Computed values

[r2SCAN] Pt3Al4 (space group C2/m): mean atomic volume = 15.5 Å³/atom
[mBEEF] ordered Zn0.25Cd0.25Hg0.5S0.75Se0.25 (space group Pm, monoclinic): mean atomic volume = 25.2 Å³/atom
[PBEsol] Zr2Ni4GaSb (space group C2/m, monoclinic): mean atomic volume = 14.9 Å³/atom
[PET-OMat-S (machine-learned potential)] RbSc5Te2Se6 (space group Cm, monoclinic): mean atomic volume = 28.1 Å³/atom
[HSE06] ordered Cd0.5Hg0.5S0.5Se0.5 (space group Pmn21, orthorhombic): mean atomic volume = 27.4 Å³/atom
[PBEsol] CaPdPtGe2 (space group P4/nmm, tetragonal): mean atomic volume = 18.5 Å³/atom
[SevenNet-l3i5 (machine-learned potential)] cesium manganese bromide (space group P63/mmc, hexagonal) (remark: not the ground state): mean atomic volume = 35.0 Å³/atom [experiment: volume 32.76 Å³/atom (diffraction)]
[r2SCAN] V5RhPt4 (space group P4/mmm, tetragonal): mean atomic volume = 13.9 Å³/atom